Compound  Symmetry  System  Functional  Remark  Highest-frequency Γ mode without LO–TO splitting [cm-1]  measured
ordered Si0.5Ge0.5  Imm2, #44  -0.75% biaxial strain in the (100) plane  PET-OMAD-S (machine-learned potential)  without LO-TO splitting  483  Si0.5Ge0.5 (diamond-type random alloy, Fd-3m): highest zone-centre phonon 490 cm⁻¹ (film, 300 K, Raman scattering)
h-ScN  P63/mmc  -  GGA-PBE  without LO-TO splitting  496  ScN (Fm-3m): highest zone-centre phonon 340.7 cm⁻¹ (film, spectroscopic ellipsometry)